First-principles data

Q: What does r²SCAN give for the F_i^0 defect in orthorhombic Ga3Sb2As (space group Imm2) (30-atom host supercell, chemical potentials taken from the elemental phases)?
A: The formation enthalpy is -1.99 eV.

Task: estimate the PBE+D3(BJ) result for a sheet of trigonal ordered In0.5Ga0.5Se (space group P3m1) (4 ML).
Answer: valence band maximum below the vacuum level 5.44 eV

Q: What does PBEsol give for a sheet of Pb2Zn3SiCl18?
A: The valence band maximum below the vacuum level is 7.66 eV.

Q: What does PBE+D3(BJ) give for a sheet of monoclinic Zr2SSe2Te (space group Pm) (2 ML) (remark: doubtful)?
A: The WF is 5.17 eV.

Task: estimate the r2SCAN+D4 result for cubic ordered Al0.75In0.25Sb (space group Pm-3m) (remark: doubtful: it includes the strain energy of another functional's geometry).
Answer: enthalpy of mixing ΔH_mix from the Fm-3m end members InSb and AlSb 29.52 meV atom⁻¹

Q: What does PBE give for the (110) surface of NbC (space group F-43m) (3.4 Å film)?
A: The near-Fermi-level density of states (DOS, window half-width ≈ 0.2 eV) is 1.018 states/eV per atom.

Task: estimate the HSE06 result for a sheet of GeBiSbTe4 (remark: doubtful).
Answer: valence band maximum below the vacuum level 5.36 eV

Task: estimate the PBE result for the (0 1 0) monoclinic CoLiF4 surface (space group P21/c) (4.8 Å thick film) (remark: not the ground state).
Answer: electron affinity (EA) 7.36 eV

Q: What does r²SCAN give for the V_C^0 defect in trigonal Y3C2I (space group P-3m1) (supercell of 24 atoms)?
A: The calculated widest band gap in the vicinity of the Fermi level is 0.401 eV and the calculated E_gap (HOMO-LUMO) is 0.000 eV.

Q: What does PBE+D3(BJ) give for a sheet of monoclinic hafnium trisulfide (space group P21/m) (2 ML)?
A: The calculated E_gap is 1.03 eV.
When bulk HfS3 (monoclinic P2_1/m, P21/m) is measured, the band gap is 2.45 eV (single crystal, UV-VIS absorption).

Task: estimate the PET-OMAD-S (machine-learned potential) result for the (1 1 0) cubic aluminum phosphide surface (11.6 Å thick film).
Answer: surface energy per unit area 1.02 J m⁻²

Q: What does PBEsol give for a (001) film of RuTiGe (≈12-Å-thick layer with the outermost Ti substituted by Ta, indices in the ordered crystal's lattice basis)?
A: The near-Fermi-level density of states (DOS, window half-width ≈ 0.2 eV) is 0.605 states/eV per atom.